Calculated properties

| formula | symmetry | theory | volume [Å³ per atom] | observed |
|---|---|---|---|---|
| copper zinc vanadium oxide (CuZnVO4) | R-3, #148 | r2SCAN+U | 13.4 | - |
| Be3SnTe4 | Pm | r2SCAN+rVV10 | 25.5 | - |
| CaTiTa3V2Co2Ru4Sb7 | P1, #1 | r2SCAN | 19.4 | - |
| K2MgSb | Cmcm | r2SCAN | 37.8 | - |
| Sb5Te4 | P-3m1, #164 | r2SCAN | 32.3 | - |
| titanium ruthenium osmium phosphide (Ti3Ru2OsP3) | Cm, #8 | r2SCAN+rVV10 | 13.6 | - |
| Sc2PtB3C3Bi | R3 | r2SCAN | 14.1 | - |
| lithium calcium lanthanum telluride (Li12Ca2La2Te3) | R-3m, #166 | r2SCAN | 25.8 | - |
| MgGe2P2Cl2 | R-3m, #166 | r2SCAN+rVV10 | 22.4 | - |
| HfTa2VRe4 | R-3m | r2SCAN | 15.9 | - |
| aluminum tin fluoride (AlSnF5) | C2/m, #12 | r2SCAN | 13.7 | - |
| ordered Hg0.5Cd0.5CO3 | R-3, #148 | HSE06 | 12.0 | - |
| zinc tin oxide (Zn4Sn3O10) | Pmn2_1, #31 | r2SCAN | 11.9 | - |
| vanadium oxide (VO2) | Pbcn, #60 | r2SCAN | 9.8 | VO2 (P21/c): volume 9.84 Å³/atom (diffraction) |
| BaLa2MnO5 | I4/mcm | r2SCAN+U | 15.7 | - |
| alpha-GaO(OH) | Pnma, #62 | PBE0 | 8.2 | volume 8.22 Å³/atom (293 K, diffraction) |
| Sc3Pt2AuSiSb2 | Imm2, #44 | r2SCAN | 20.8 | - |
| K3Ba2P | R-3m | r2SCAN | 62.4 | - |
| RuSiSe | Pmn2_1, #31 | r2SCAN+rVV10 | 16.4 | - |
| Ga6O3N4 | Imm2, #44 | r2SCAN | 12.5 | - |
| FeAl3N4 | P-43m | r2SCAN | 10.7 | - |
| BaSrSiO3(CN2) | R3c | PBE0 | 17.3 | - |
| LiLa2VO6 | P-1 | r2SCAN | 14.0 | - |
| strontium zirconium telluride (SrZrTe3) | Pnma, #62 | r2SCAN+rVV10 | 31.9 | - |